Calculated properties

With PBE+D3(BJ), we obtain for cubic boron phosphide a V/N of 11.5 A^3/atom. Experiment gives it a volume of 11.68 Å³/atom (diffraction).